lanthanum copper telluride LaCuTe₂ [P4̄2₁m] / r2SCAN+rVV10 / cell volume per atom: 31.9 Å³ per atom
C₈H₈O₆Zn [C2/c] / r2SCAN+rVV10 / cell volume per atom: 9.2 Å³ per atom; vs experiment: volume = 9.61 Å³/atom (100 K, diffraction)
titanium rhodium silicide Ti₃Rh₂Si₃ [Cmcm] / DFT (r2SCAN) / cell volume per atom: 14.7 Å³ per atom
chromium iridium carbide Cr₂IrC [R3m] / DFT (r2SCAN) / cell volume per atom: 10.8 Å³ per atom
Cu4AgAl3 [Pmma] / DFT (r2SCAN) / cell volume per atom: 13.3 Å³ per atom
C2H6BaN8O4 [C2/c] / r2SCAN+rVV10 / cell volume per atom: 9.9 Å³ per atom; vs experiment: volume = 10.38 Å³/atom (298 K, diffraction)
AlPuF6 [Fm-3m] / r2SCAN+U / cell volume per atom: 17.2 Å³ per atom
cesium potassium ruthenium chloride CsK₂RuCl₈ [P2/m] / r2SCAN+rVV10 / cell volume per atom: 26.8 Å³ per atom
Sc3CSe2 [C2/m] / DFT (r2SCAN) / cell volume per atom: 17.7 Å³ per atom
intermetallic HfZrPd [P4/nmm] / DFT (r2SCAN) / cell volume per atom: 19.6 Å³ per atom
RbMnHfF7 [Cmcm] / r2SCAN+U / cell volume per atom: 15.1 Å³ per atom
TlNF [P21/c] / r2SCAN+rVV10 / cell volume per atom: 21.4 Å³ per atom
cesium silver magnesium chloride Cs₃AgMg₂Cl₈ [P3̄m1] / r2SCAN+rVV10 / cell volume per atom: 30.9 Å³ per atom
intermetallic BaAg₉Zn₃ [C2/m] / DFT (r2SCAN) / cell volume per atom: 18.8 Å³ per atom
intermetallic Zn₄Ga₄Al₃ [P1̄] / DFT (r2SCAN) / cell volume per atom: 16.5 Å³ per atom
C₁₉H₁₆FeOS [P1] / r2SCAN+rVV10 / cell volume per atom: 9.4 Å³ per atom
(NH₄)₂InF₅ [C2/c] / r2SCAN+rVV10 / cell volume per atom: 9.2 Å³ per atom
copper rhodium selenide CuRhSe₂ [R3̄m] / DFT (r2SCAN) / cell volume per atom: 21.1 Å³ per atom
neodymium oxyfluoride [Pnma] / DFT (r2SCAN) / cell volume per atom: 13.9 Å³ per atom; vs experiment: NdOF (R-3m): volume = 14.74 Å³/atom (diffraction)
LiVMoO₄Cl [P2₁/m] / r2SCAN+U / cell volume per atom: 15.2 Å³ per atom
Tl₂SeBr₂Cl₄ [I4/mmm] / r2SCAN+rVV10 / cell volume per atom: 27.4 Å³ per atom
intermetallic Y₂TiPt₉ [P4/mmm] / DFT (r2SCAN) / cell volume per atom: 16.5 Å³ per atom
CuP₂Se₆ [C2/c] / r2SCAN+rVV10 / cell volume per atom: 24.0 Å³ per atom
Cs2KCeCl6 [Fm-3m] / r2SCAN+U / cell volume per atom: 37.3 Å³ per atom
calcium lead plutonium oxide CaPb₂PuO₆ [P2₁/c] / DFT (r2SCAN) / cell volume per atom: 15.8 Å³ per atom
intermetallic La₂RhGa₃ [Cm] / DFT (r2SCAN) / cell volume per atom: 22.5 Å³ per atom
rubidium holmium telluride RbHoTe₂ [R3̄m] / r2SCAN+rVV10 / cell volume per atom: 36.3 Å³ per atom
NH4BF4 [Pnma] / r2SCAN+rVV10 / cell volume per atom: 8.4 Å³ per atom; vs experiment: volume = 9.42 Å³/atom (140 K, diffraction)
intermetallic Zr₂Au₃Zn₅ [Cmc2₁] / DFT (r2SCAN) / cell volume per atom: 17.1 Å³ per atom
Ce5Sb3 [P63/mcm] / r2SCAN+rVV10 / cell volume per atom: 31.0 Å³ per atom
mercury thallium sulfide Hg₃Tl₂S₂ [Cmmm] / r2SCAN+rVV10 / cell volume per atom: 30.1 Å³ per atom
intermetallic YPd₄Sn₆ [I4̄2m] / DFT (r2SCAN) / cell volume per atom: 22.6 Å³ per atom